Calculated properties

ZrCO4 [I41/amd] | vdW-DF | volume 9.9 Å³ per atom
L11 CuPt, +3% uniaxial strain along [0001] | GGA-PBEsol | volume 13.6 Å³ per atom
AlBP2 [#115], -2.25% biaxial strain in the (110) plane | DFT-LDA | volume 15.0 Å³ per atom
Ruddlesden-Popper dibarium stannate [#139], at 3 GPa | PET-MAD-S 1.6 (machine-learned potential) | volume 16.0 Å³ per atom [measured: Ba2SnO4 (I4/mmm) at ambient pressure: volume = 16.17 Å³/atom (diffraction)]
Mg2Si (dimagnesium silicide) [#225] | PET-MAD-S 1.6+D3(BJ) (machine-learned potential) | volume 20.8 Å³ per atom [measured: volume = 21.34 Å³/atom (diffraction)]
cubic dimagnesium stannide | GGA-PBEsol | volume 25.5 Å³ per atom [measured: volume = 25.73 Å³/atom (diffraction)]
delta-Al3Ni2 [#164] | GGA-PBEsol | volume 13.5 Å³ per atom
PtRh [R-3m] | r²SCAN | volume 14.6 Å³ per atom